theta-alumina(110) [C2/m, #12] (8.6 Å thick) was studied in PBE, where its electron affinity equals 3.28 eV. When Al2O3 (phase not stated) is measured, the electron affinity is 1 eV.
Within PBE, the (11-20) surface of CdZnNBr [R3m] (6.9 Å film) is found to have an electron affinity of 4.66 eV.
Ga4PAsSb2(010) [Cm, #8] (4.1 Å thick) was studied in HSE06@PBE, where its electron affinity equals 3.50 eV.
A freestanding sheet of Ga6Se5S was studied in PBE (remark: doubtful), where its electron affinity equals 3.80 eV.
Within HSE06@PBE, B1 calcium selenide(001) (8.9 Å thick) is found to have an electron affinity of 1.94 eV. Measurements on CaSe (Fm-3m) find an electron affinity of 2.32 eV (temperature dependence of conductivity and thermionic emission).
Within PBEsol, the (110) surface of galena (lead sulfide) [Fm-3m, #225] (4.2 Å thick) is found to have an electron affinity of 3.04 eV. Experimentally, PbS (Fm-3m) has an electron affinity of 4.6 eV (300 K).
A freestanding sheet of molybdomenite (lead selenite) (1L) was studied in PBE+rVV10L, where its electron affinity equals 2.42 eV.
The (100) surface of SrCa2F6 [I4/mmm] (7.8 Å film) was studied in HSE06@PBE, where its electron affinity equals 0.89 eV.
Al3SbAs2(11-20) [P3m1, #156] (4.2 Å thick) was studied in PBE, where its electron affinity equals 3.68 eV.
Within revTPSS, a freestanding sheet of Bi2Sb2Se3Te3 (remark: doubtful) is found to have an electron affinity of 4.98 eV.
In2GaAlSb4(11-20) [P3m1, #156] (8.9 Å thick) was studied in PBEsol, where its electron affinity equals 3.89 eV.
Within PBEsol, LiCuClBr(11-20) [P3m1, #156] (3.9 Å thick) is found to have an electron affinity of 2.63 eV.
A freestanding sheet of chromium silicon telluride was studied in HSE06, where its electron affinity equals 4.25 eV.
Within HSE06@PBE, hafnium oxide(100) [P4_2/nmc, #137] (10.8 Å thick) is found to have an electron affinity of 1.50 eV. When HfO2 (phase not stated) is measured, the electron affinity is 2.5 eV.
Within PBEsol, the (100) surface of InScO3 [C2/m] (23.0 Å film) is found to have an electron affinity of 4.11 eV.
A sheet of WMoSe4 [Pmma] (1 layer) was studied in optB88-vdW, where its electron affinity equals 3.88 eV.